Experiment gives GaTe0.5Se0.5 (alloy, monoclinic, C2/m) a band gap of 1.8 eV (nanostructure, photoluminescence). According to DFT-HSE06, ordered GaTe0.5Se0.5 (R3m, rhombohedral) has a calculated band gap of 0.96 eV.
According to DFT-PBEsol, the (10-10) surface of HfZr (R-3m) (5.4 Å film) has a calculated band gap of 0.00 eV.
According to DFT-PBE, the TiRhCoAl (110) surface (P4mm, tetragonal) (8.5-Å-thick slab) (remark: doubtful) has a density of states within about 0.2 eV of the Fermi level of 0.373 states/eV per atom.
At the DFT-PBEsol level, the (001) surface of orthorhombic LaScO3 (Pnma) (8.5 Å film) shows an electron affinity of 2.15 eV.